La6Ni6P17 (I-43m): theory against experiment

### Lattice constant a
| source | value | notes |
|---|---|---|
| PBE | 10.19 Å | calculated |
| lab | 10.174 Å | 295 K, powder X-ray diffraction |

### Band gap
| source | value | notes |
|---|---|---|
| r²SCAN | 0.00 eV | calculated |
| lab | 0 eV | a metal, no gap |

### Debye temperature
| source | value | notes |
|---|---|---|
| r²SCAN | 434 K | calculated |
| lab | 380 K | polycrystal, calorimetric, adiabatic calorimetry |